Simulation summary

crystal & space group & theory & volume [Å3/atom] & observed \\
\hline
ScRh₄Ir & Cmmm, no. 65 & r²SCAN & 14.5 & - \\
SrCd₅Zn₂ & Immm, no. 71 & r²SCAN & 22.7 & - \\
Ba₂NbO₂F₅ & Cc, no. 9 & r²SCAN & 16.0 & - \\
orthorhombic lithium borohydride & - & rev-vdW-DF2 & 8.4 & - \\
In₂GaAlO₆ & P6̄m2, no. 187 & r²SCAN & 11.2 & - \\
PdTeO₃ & C2/m, no. 12 & r2SCAN+rVV10 & 15.2 & - \\
MgPt₂Al & P4/mmm, no. 123 & r²SCAN & 15.0 & - \\
Ba₂ScVO₆ & Fm3̄m, no. 225 & r²SCAN & 13.0 & - \\
Ca₂ThSb₂I₂ & R3̄m, no. 166 & r2SCAN+rVV10 & 36.1 & - \\
CsZnAlF₆ & Imma, no. 74 & r²SCAN & 14.4 & - \\
Cs₂SrH₂F₂ & Pbam, no. 55 & r2SCAN+rVV10 & 24.5 & - \\
LaAuO₂ & R3̄m, no. 166 & r²SCAN & 19.4 & - \\
silicon dibromide & Pnma, no. 62 & r2SCAN+D4 & 32.9 & SiBr2 (C2/c): volume 34.42 Å³/atom (250 K, diffraction) \\
ZnSb₂Br₂ & R3̄m, no. 166 & rev-vdW-DF2 & 30.3 & - \\
BaIrIn₂Pb₂ & Pmma, no. 51 & r²SCAN & 27.7 & - \\
L12 La₃In & - & r2SCAN+rVV10 & 32.0 & volume 32.88 Å³/atom (diffraction) \\